Calculated properties

Compound	Symmetry	Case	measured	Method	Remark	Result
trigonal MgAl2CSi	P3m1	3 GPa	-	TPSS	-	mean atomic volume 14.7 Å³/atom
tetragonal Pb2MgMoO6	I4/m	-	-	revPBE+U	-	calculated smallest direct gap 2.186 eV
InGe2SbS5	-	2D form, under an in-plane biaxial strain of +1.2%	-	HSE06@PBE	-	calculated smallest direct gap 1.192 eV
Fe3Co2Pt	Cmmm	-	-	PBE	-	theoretical density 10.68 g cm⁻³; average nearest-neighbor distance ⟨dNN⟩ 2.494 angstrom; lattice parameter along the a axis 3.941 angstrom; b lattice parameter 11.65 angstrom; cell length c 3.253 angstrom; average nearest-neighbor distance at the 14-coordinate Pt site 2.727 angstrom
ZrGeO4	I-4m2	-	-	MACE-MPA-0 (machine-learned potential)	-	Hill-averaged shear modulus GH 53.07 GPa; VRH-averaged elastic modulus E 143.7 GPa; elastic stiffness constant C11 256.5 GPa; elastic stiffness constant C12 108.1 GPa; elastic stiffness constant C13 129.5 GPa; elastic stiffness constant C33 229.0 GPa
trigonal In2AlGaAs4	P3m1	6 GPa	-	PBEsol	-	lattice parameter along the a axis 4.033 angstrom; cell length c 13.34 angstrom; theoretical density 5.532 g cm⁻³; average nearest-neighbor distance ⟨dNN⟩ 2.442 angstrom; min. As–1NN distance 2.398 angstrom; distance from arsenic to the furthest atom in its first coordination sphere 2.562 angstrom
monoclinic HfTiSe4	Pm	-	-	PBE	-	theoretical density 6.733 g cm⁻³; average nearest-neighbor distance ⟨dNN⟩ 2.629 angstrom
rhombohedral Fe6TeSe5	R32	-	-	MACE-MPA-0 (machine-learned potential)	doubtful: it relaxed to a cell whose proportions differ from the given one's by over 8%	mean atomic volume 16.2 Å³/atom
monoclinic SnWO5	Pm	uniaxially strained by +2.4% along [100], zero transverse strain	-	PBEsol	-	total energy per atom referenced to zero strain 5.032 meV atom⁻¹; uniaxial stress (tension positive) 5.015 GPa
trigonal HfZrTiN3	P3m1	-	-	PBEsol	-	mean atomic volume 10.8 Å³/atom
tetragonal thallium indium selenide	I4/mcm	-	smallest direct gap = 1.36 eV (TlSe type, single crystal, forbidden direct transition, extrapolated to zero pressure, optical absorption)	HSE06	-	calculated smallest direct gap 0.829 eV
SrCdPF	P4/nmm	-	-	r2SCAN0	-	calculated smallest direct gap 2.974 eV
tetragonal LaNbSe4	P-4m2	3 GPa	-	PBEsol	-	lattice parameter along the a axis 4.546 angstrom; cell length c 6.977 angstrom; theoretical density 6.307 g cm⁻³; average nearest-neighbor distance ⟨dNN⟩ 2.727 angstrom; min. Se–1NN distance 2.592 angstrom; distance from selenium to the furthest atom in its first coordination sphere 3.254 angstrom
CoNiGe4	R-3m	-	-	PW91	-	DOS within ~0.2 eV of EF 0.337 states/eV per atom
HfSe2	-	sheet	-	PBE	-	E_f -1.35 eV/atom
tetragonal magnesium ferrite	I4_1/amd	ε_biax = +1.6% in the (100) plane	unstrained MgFe2O4 (P4122): volume = 9.98 Å³/atom (diffraction)	SevenNet-0 (machine-learned potential)	-	mean atomic volume 11.4 Å³/atom
monoclinic PtPd3Ge2Si2	Pm	-	-	r2SCAN	-	mean atomic volume 15.6 Å³/atom
TiVCN	P4/mmm	+3% uniaxial strain along [001]	-	GFN1-xTB (tight binding)	-	mean atomic volume 8.9 Å³/atom
rhombohedral Sn3SiS8	R-3m	-	-	LDA	-	E_f -0.54 eV/atom
monoclinic PdNi3Si4	Pm	+1.2% uniaxial deformation along [001]	-	GFN1-xTB (tight binding)	doubtful: it relaxed to a cell whose proportions differ from the given one's by over 8%	mean atomic volume 14.4 Å³/atom
orthorhombic Sr2AlMnO5F	Pmmm	-	-	MACE-MPA-0 (machine-learned potential)	not the ground state	bulk modulus B0 132 GPa
trigonal BaCa2Bi2	P-3m1	-	-	LDA	-	mean atomic volume 38.1 Å³/atom
CrTiMoN3	P3m1	-	-	MACE-MPA-0 (machine-learned potential)	-	elastic stiffness constant C44 77.66 GPa; ν (Hill average) 0.371; polycrystalline longitudinal elastic wave velocity vl 6.795 km/s; transverse elastic wave velocity in the polycrystal 3.074 km/s; Debye temperature ΘD from the average sound velocity 488.8 K
monoclinic GaAl3As4	Pm	-	Ga0.25Al0.75As (alloy, F-43m): smallest direct gap = 2.42 eV (300 K, Schottky barrier photoresponse)	GW (G₀W₀@PBE)	-	calculated smallest direct gap 1.803 eV
NaTiNBr	R3m	+3% biaxial strain in the (0001) plane	-	PBEsol	-	avg. Fermi velocity vF 1.451 10⁵ m/s; largest local spin magnetic moment μ_spin 0.700 Bohr magnetons; total energy per atom referenced to zero strain 17.27 meV atom⁻¹; ⟨σ∥⟩ (tension positive) 5.949 GPa
monoclinic CdMnSe2	Cm	-	-	PBEsol	-	lattice parameter along the a axis 7.173 angstrom; b lattice parameter 4.213 angstrom; cell length c 6.841 angstrom; theoretical density 5.226 g cm⁻³; average nearest-neighbor distance ⟨dNN⟩ 2.519 angstrom; β (conventional cell) 90.62 deg
trigonal CaH12O6Br2	P321	-	-	HSE06@PBE	-	calculated smallest direct gap 5.479 eV
hexagonal zinc telluride	P6_3mc	6 GPa	ZnTe (F-43m) at ambient pressure: band gap = 2.26 eV (bulk)	HSE06@PBE	-	calculated bandgap energy 2.64 eV
MoRu	P-6m2	-	-	PBEsol	-	DOS within ~0.2 eV of EF 0.898 states/eV per atom; avg. Fermi velocity vF 5.084 10⁵ m/s
B19 MoIr	Pmma	-1% uniaxial deformation along [010]	-	SevenNet-0 (machine-learned potential)	-	total energy per atom referenced to zero strain 0.929 meV atom⁻¹; uniaxial stress (tension positive) -2.179 GPa
tetragonal lead zirconate titanate 50/50	P4mm	-	-	MACE-MPA-0 (machine-learned potential)	doubtful: it relaxed to a cell whose proportions differ from the given one's by over 8%	mean atomic volume 14.7 Å³/atom
orthorhombic metatelluric acid	P2_12_12_1	constrained to the H2SeO4 lattice	-	r2SCAN+rVV10	-	conduction-band effective mass 0.56 m0